First-principles data

crystal  symmetry  case  observed  method  calculated E_gap [eV]
SnGeSc4Te8  C222  +2% isotropic strain within the (001) plane  -  DFT-PBE  0.24
HfZrGe2O8  I-4  -  -  GW (G₀W₀@PBEsol)  6.06
YSc2In2N5  R3m  uniaxial strain ∥ [1-100]: +1.5%, transverse dimensions constant  -  DFT-PBEsol  0.66
SnSeS  P1  -  SnSeS (alloy, P-3m1): band gap 1.59 eV (nanostructure, diffuse reflectance)  optB88-vdW  0.64
TaSnS3Se  P3m1  -  -  PBE+D3(BJ)  0.00
PbMgFeH6  F-43m  -  -  GW (G₀W₀@PBE)  1.26
RuPt  P-6m2  at 4 GPa  -  rev-vdW-DF2  0.00
Sn2Mo2SSe7  P3m1  -  -  PBE+D3(BJ)  0.00
ordered Ga0.25In0.75As  R3m  -  Ga0.25In0.75As (alloy, F-43m): band gap 0.57 eV (13 K, photoluminescence)  SCAN  0.00
HgInGaTe4  I-4  -  -  DFT-PBEsol  0.53
PdCoOS  R3m  -1.2% uniaxial strain along [0001]  -  DFT-PBEsol  0.00
SnZrWSe6  P3m1  -  -  rev-vdW-DF2  0.00